First-principles data

GAM run on orthorhombic NiPdIn2 (Pmm2, #25), +1% (001) biaxial strain finished: volume per atom = 17.5 Å³/atom
PBEsol run on monoclinic PdCu2Sn4 (C2/m, #12) finished: volume per atom = 19.6 Å³/atom
PBEsol run on tetragonal AlB4N5 (I-4m2, #119) finished: volume per atom = 6.7 Å³/atom
r2SCAN+D3(BJ) run on triclinic C18H8B2N4O4 (P-1, #2), at 3 gigapascals finished: volume per atom = 9.5 Å³/atom; vs observed: C18H8B2N4O4 (P-1) at ambient pressure: volume 11.64 Å³/atom (173 K, diffraction)